Crystal	Symmetry	Case	Theory	Remark	Result	expt.
MnAuO3	P21/m	neutral H interstitial, 30-atom cell, from the pure elements	PBEsol	not the ground state; doubtful: it relaxed to a cell whose proportions differ from the given one's by over 8%	formation energy E_f -0.6 eV	-
MoPt3	Pmmm, orthorhombic	(110) slab, slab thickness = 4.5 Å	r2SCAN	-	electronic density of states near the Fermi level (within about 0.2 eV) 0.810 states/eV per atom	-
Ca2AgN	Cmcm, orthorhombic	(001) slab, slab thickness = 7.3 Å	PBEsol	doubtful	E_vac − E_F 2.7 eV	-
HfW3N2	P4mm, tetragonal	neutral tungsten vacancy defect (Vac(W)) (site 2 of 3), 24 atoms/cell	HSEsol	-	electronic density of states near the Fermi level (within about 0.4 eV) 0.320 states/eV per atom	-
La3LuO6	Cm, monoclinic	-	MACE-MPA-0 (machine-learned potential)	-	volume per atom 16 Å³/atom	-
Pt3Al	Pm-3m, cubic	platinum-site indium (In(Pt)), 1 in every 24 substituted	PBEsol	-	electronic density of states near the Fermi level (within about 0.4 eV) 0.489 states/eV per atom	-
SrGa2Se2Te2	Cccm, orthorhombic	neutral gallium vacancy defect (Vac(Ga)), 28 atoms/cell	PBEsol	-	computed widest gap in the density of states around E_F 1.124 eV; computed ε(lowest unoccupied) − ε(highest occupied) 0.000 eV	-
CaTl3	Pm-3m, cubic	(311) slab, slab thickness = 8.6 Å	PBEsol	doubtful: the cells may differ in a second way, such as a distortion that only some of them made, so their differences needn't come from the stated change	surface energy per unit area 0.6 J/m²	-
Nb5S2	I4/mmm, tetragonal	neutral niobium vacancy defect (Vac(Nb)) (4-fold site), 35 atoms/cell	HISS	-	electronic density of states near the Fermi level (within about 0.4 eV) 0.474 states/eV per atom	-
Ca3RhCu	Pmmn, orthorhombic	(001) slab, slab thickness = 6.5 Å	rVV10	-	E_vac − E_F 3.6 eV	-
HfVN2	P4/mmm	-	r2SCAN+D3(BJ)	-	volume per atom 10 Å³/atom	-
ordered Sr0.5Ca2.5Mg2	P4/mmm, tetragonal	-	r2SCAN	-	volume per atom 35 Å³/atom	-
Y6Se2S3	C2/m, monoclinic	yttrium-site lanthanum (La(Y)) (next to 6 S), 1 in every 18 substituted	PBEsol	-	electronic density of states near the Fermi level (within about 0.4 eV) 0.599 states/eV per atom	-
Zr3O	P-31c, trigonal	-	WC	-	electronic density of states near the Fermi level (within about 0.4 eV) 0.580 states/eV per atom	-
NbSn2S4Se2	C2/m, monoclinic	-	r2SCAN+D3(BJ)	-	electronic density of states near the Fermi level (within about 0.2 eV) 0.224 states/eV per atom	-
Nb2Cu	-	(101) film, about 8 Å thick	MGGAC	-	E_vac − E_F 4.2 eV	-
La4RhAg3	Pmm2, orthorhombic	-	r2SCAN	-	electronic density of states near the Fermi level (within about 0.4 eV) 0.845 states/eV per atom	-
Ni5ZnP	P4/mmm, tetragonal	phosphorus-site carbon (C(P)), 1 in every 4 substituted	r2SCAN	-	unit cell dimension a 3.522 angstrom; unit-cell edge length c 6.182 angstrom; ⟨d_NN⟩ (dopant site, 8-fold coordination) 2.082 angstrom; volume change per atom -2.520 %	-
Be6NiZn	R-3m	(11-20) surface, 9.2 Å film	PBEsol+DMFT	-	largest lasting magnetic moment of any d shell in the paramagnetic regime 0.042 μB; maximum equal-time d-shell moment 0.865 μB; quasiparticle mass renormalization 1.043	-
LaZrTaN3	P21/m, monoclinic	neutral lanthanum vacancy defect (Vac(La)), 24-atom cell, chemical potentials of the pure elements	r2SCAN	-	formation energy E_f 3.6 eV	-
CdI2-type ZrTe2	-	zirconium-site tin (Sn(Zr)), 1 in every 9 substituted	OFR2	doubtful: it includes the strain energy of another functional's geometry	substitutional energy 3.0 eV	-
Sc4AsTe2Se2	C2/m, monoclinic	-	HSE06	-	computed VBM–CBM gap 0.0 eV	-
Al6As5N	P31m	-	SG4	-	ΔE_f -0.4 eV atom⁻¹	-
Ag4HgGe2S7	Cc	-	r2SCAN	-	unit cell dimension a 17.63 angstrom; length of lattice vector b 6.815 angstrom; unit-cell edge length c 10.59 angstrom; conventional-cell β 92.83 degrees	a = 17.455, b = 6.809, c = 10.534 Å (on the paper's own axes)